formula & space group & case & method & c13 [GPa] & c33 [GPa] & c44 [GPa] & VRH Poisson's ratio & longitudinal sound velocity v_l (polycrystalline) [km/s] & transverse wave speed c_T in a polycrystalline solid [km/s] & experimental value \\
\hline
Cd5MgS5Se & P31m & - & r²SCAN & 42.71 & 91.24 & 14.99 & 0.367 & 4.253 & 1.951 & - \\
osmium & P63/mmc & - & PBE & 228.9 & 854.4 & 266.4 & 0.233 & 5.904 & 3.485 & C13 217.8 GPa (single crystal, 300 K), C33 819.9 GPa (single crystal, 300 K), C44 259.2 GPa (single crystal, 300 K), Poisson's ratio 0.25 (hcp, 298 K, annealed), longitudinal speed of sound 5750 m/s, or 5.75 km/s (polycrystal, 293 K), transverse speed of sound 3340 m/s, or 3.34 km/s (hcp) \\
AlB2-type TaB2 & P6/mmm & on the lattice of MoB2 & PBEsol & 268.5 & 538.9 & 271.7 & 0.236 & 7.398 & 4.349 & - \\
CCrNNb & P3m1 & - & PBE & 159.3 & 763.4 & 213.8 & 0.235 & 8.978 & 5.281 & - \\